Computed values

## Ni [Fm-3m]
optB88-vdW results
elastic constant C12: 161.7 GPa
elastic constant C44: 122.0 GPa
largest spin moment on one atom: 0.612 μB
experiment: C12 147.3 GPa (cubic, single crystal, 298 K), C44 122 GPa (single crystal, 298 K, zero magnetic field), ordered moment 0.6 μB (for Ni, reduced to saturation at 0 K)

## bcc Fe
DFT (PBEsol) results
remark: doubtful
elastic constant C12: 171.0 GPa
elastic constant C44: 124.0 GPa
experiment: C12 140 GPa (α, 298 K), C44 112 GPa (bcc, single crystal, 298 K)

## Co [Fm-3m]
DFT (PBE) results
elastic constant C12: 176.2 GPa
elastic constant C44: 148.8 GPa
largest spin moment on one atom: 1.700 μB
Poisson's ratio (Hill average): 0.293
longitudinal speed of sound in a polycrystal: 6.296 km/s
transverse speed of sound in a polycrystal: 3.406 km/s
experiment: C12 160 GPa (298 K), C44 92 GPa (298 K), Poisson's ratio 0.337 (β (fcc), 298 K); Co (P63/mmc): longitudinal speed of sound 5.73 km/s (polycrystal), transverse speed of sound 3.1 km/s (293 K); Co (cubic close-packed (fcc), nanocrystalline, Fm-3m): ordered moment 1.8 μB (film, 21.6 nm, for Co, 300 K, SQUID magnetometry)